DFT results

compound, symmetry, case, theory, remark, electron affinity [eV], measured
Ga2AlSb3(11-20) surface, "P3m1, No. 156", slab thickness = 6.6 Å, HSE06@PBE, -, 4.41, -
theta-Al2O3, C2/m, "(100) surface, 17.4 Å film", HSE06@PBE, -, 2.17, Al2O3 (amorphous): electron affinity = 3 eV
ordered Cd0.5Zn0.5O(100) surface, "Pmn21, No. 31", slab thickness = 10.2 Å, GGA-PBEsol, -, 5.15, -
HfSiC2(11-20) surface, "R3m, No. 160", slab thickness = 4.9 Å, GGA-PBEsol, -, 3.69, -
WSSe, "P-3m1, No. 164", "ultrathin sheet, 2-layer", r2SCAN+rVV10, -, 3.52, -
BAs, -, "Al substituting for B in a sheet, 1 in 16", HSEsol, "doubtful: the step to a band edge, which was taken from another method's bands, may not hold here", 3.85, -
GeSiN2O, -, "film with its surfaces parallel to the (100) planes, approximately 10 Å thick, indexed in the ordered unit cell, with P on the outermost N sites", GGA-PBE, -, 3.74, -
ordered In0.5Ga0.5As0.5Sb0.5(11-20) surface, "R3m, No. 160", slab thickness = 6.6 Å, GGA-PBE, -, 4.42, -
monoclinic indium(II) selenide, -, "ultrathin sheet, 2-layer", r2SCAN+D3(BJ), -, 3.79, "InSe (layered, R3m): electron affinity = 4.45 eV (few layers)"
wurtzite MgO, P63mc, "(11-20) surface, 9.9 Å film", HSE06+D3(BJ), -, 2.15, MgO (Fm-3m): electron affinity = 1 eV
KScO2(11-20) surface, "R-3m, No. 166", slab thickness = 4.8 Å, LDA, -, 1.68, -
ordered Sn0.25Si0.25Ge0.5(001) surface, "C2/m, No. 12", "hydrogen-terminated film, 21.3 Å thick", LDA, -, 4.37, -
GeH, P-3m1, "sheet, 2 layers", MS2, -, 3.43, -
TiSnS4, "P2/m, No. 10", "ultrathin sheet, layer count 1", PBE+D3(BJ), -, 6.30, -
GeSi2N4(001) surface, "P21/m, No. 11", slab thickness = 13.6 Å, HSE, -, 3.96, -
orthorhombic lanthanum orthotantalate(010) surface, -, slab thickness = 7.3 Å, GGA-PBEsol, -, 3.25, -